DFT results

compound	space group	case	experiment	functional	volume [Å³/atom]
GaBP₂	P4̄m2, no. 115	+1% (001) biaxial strain	-	PBEsol	15.7
Au2S	Pn-3m	-	volume = 21.09 Å³/atom (diffraction)	optB88-vdW	25.1
TiTaRe₂	P4mm, no. 99	-	-	PBEsol	15.4
LaCo₂B₂	I4/mmm, no. 139	uniaxially strained by +3% along [001]	-	CHGNet 0.3.0 (machine-learned potential)	13.1
GaAl₂PN₄	I4̄2m, no. 121	-	-	PET-OMat-S (machine-learned potential)	11.3
C15 LaPt2	Fd-3m	-	volume = 19.58 Å³/atom (diffraction)	WC	19.5
TiAl2B6	R-3m	-	-	LDA	8.2
Al3Ag	P4/mmm	-	-	PET-OMAD-S (machine-learned potential)	16.1